First-principles data

Q: What does DFT (PBEsol) give for IrSn2 (space group Fm-3m) (-0.8% biaxial strain in the (001) plane)?
A: The volume is 21.1 A^3/atom.
In the lab, unstrained IrSn2 (Fm-3m) shows a volume of 21.22 Å³/atom (diffraction).

Task: estimate the rSCAN result for Fe6CN2 (space group P-31m) (at p = 20 GPa).
Answer: net magnetization 1.11 μB per atom

Q: What does r2SCAN meta-GGA give for ordered Mg0.25Zn0.75O (space group Pmc21) (strained +1.5% in shear between [010] and [001])?
A: The hole eff. mass (directional harmonic avg.) is 0.877 m0, the strain energy Es is 0.344 meV per atom and the τ is 0.625 GPa.

Q: What does BEEF-vdW give for ZrMnGe (space group I4/mmm)?
A: The mean density of states in a window of roughly ±0.2 eV centred on EF is 0.736 states/eV per atom, the spin polarisation in the vicinity of the Fermi level is 5.35 % and the maximum local spin moment is 2.171 μ_B.

Q: What does DFT-LDA give for MoMnIrGe (space group F-43m) (+2% uniaxial deformation along [001])?
A: The orbital magnetic moment μL of the most magnetic species is 0.066 μ_B, the strain energy Es is 3.250 meV per atom and the uniaxial tensile stress (negative in compression) is 3.799 GPa.

Task: estimate the AM05 result for Pt (space group Fm-3m).
Answer: bulk elastic modulus 293 GPa
Experimentally, it has a bulk modulus of 278.3 GPa (298 K, isothermal).

Task: estimate the mBEEF result for Mg2LaWO6 (space group R3) (remark: doubtful: it includes the strain energy of another functional's geometry).
Answer: enthalpy of formation -2.84 eV per atom

Task: estimate the r2SCAN meta-GGA result for YRhH6 (space group R-3m).
Answer: electron band mass 0.54 m0

Task: estimate the PBEsol+DMFT result for MnAl (space group Pm-3m).
Answer: largest local d moment surviving at long times in the paramagnet 1.962 μ_B, max. d-shell μ_inst 2.567 μ_B and mass enhancement m*/m 4.309

Task: estimate the EAM (force field) result for CoNi5 (space group P-62m) (-2% biaxial strain in the (0001) plane).
Answer: strain energy Es 11.42 meV per atom and average in-plane normal stress (+ tensile, − compressive) -8.666 GPa

Task: estimate the DFT (PBEsol) result for Ni3Fe (space group I4/mmm) (in the Ni3Sn lattice).
Answer: mean density of states in a window of roughly ±0.2 eV centred on EF 1.154 states/eV per atom, mean Fermi velocity ⟨vF⟩ 2.251 10⁵ m/s, spin polarisation in the vicinity of the Fermi level -68.89 %, Voigt–Reuss–Hill shear modulus 59.81 GPa, Hill-averaged Young's modulus 147.8 GPa and C11 147.9 GPa

Task: estimate the r2SCAN meta-GGA result for InAs2Al2P5 (space group C2221).
Answer: volume 21.1 A^3/atom

Task: estimate the DFT (PBEsol) result for Zr4HfCrN6 (space group C2/m).
Answer: mean density of states in a window of roughly ±0.4 eV centred on EF 0.341 states/eV per atom, spin polarisation in the vicinity of the Fermi level -6.21 %, Voigt–Reuss–Hill shear modulus 92.97 GPa, Hill-averaged Young's modulus 234.7 GPa, maximum local spin moment 1.146 μ_B and ν (Hill average) 0.262

Q: What does r2SCAN meta-GGA give for PtS (space group P42/m) (biaxial ε∥ = +1%, (100) plane)?
A: The volume is 17.4 A^3/atom.
As measured, unstrained PtS (P42/mmc) has a volume of 18.36 Å³/atom (diffraction).

Task: estimate the r2SCAN meta-GGA result for YScGe (space group I4/mmm) (on the lattice of YNbGe).
Answer: average nearest-neighbor distance ⟨dNN⟩ 2.878 Å and avg. NN distance at the Sc site (8 neighbors) 2.846 Å

Q: What does SOGGA give for Sc2V2O7 (space group C2/m) (in the ferromagnetic phase)?
A: The maximum local spin moment is 0.959 μ_B.

Q: What does DFT (PBEsol) give for MgAuF5 (space group P-1)?
A: The volume is 13.8 A^3/atom.

Task: estimate the r²SCAN+D3(BJ) result for tetragonal CHN (space group I4mm) (at p = 1 GPa) (remark: doubtful: two programs disagree under rVV10).
Answer: electron band mass 1.61 m0

Task: estimate the DFT (PBEsol) result for Ru8Sn (space group I4/mmm).
Answer: enthalpy of formation 0.07 eV per atom

Task: estimate the SCAN result for 1T-TaSe2 (space group P-3m1).
Answer: mean density of states in a window of roughly ±0.2 eV centred on EF 0.522 states/eV per atom and mean Fermi velocity ⟨vF⟩ 5.183 10⁵ m/s

Q: What does DFT (PBEsol) give for Zr6W (space group R-3)?
A: The mean density of states in a window of roughly ±0.2 eV centred on EF is 1.233 states/eV per atom.

Q: What does DFT (PBEsol) give for Ag2InAsS4 (space group C2)?
A: The volume is 23.8 A^3/atom.

Task: estimate the MGGAC result for HfTaW6S12Se4 (space group Imm2).
Answer: mean density of states in a window of roughly ±0.4 eV centred on EF 0.153 states/eV per atom

Q: What does DFT (PBEsol) give for In5N3As2 (space group R3m)?
A: The calculated density is 6.391 g/cc, the average nearest-neighbor distance ⟨dNN⟩ is 2.282 Å, the a-axis length is 3.780 Å, the lattice constant c is 48.24 Å and the mean radius of the first coordination shell around the indium site is 2.313 Å.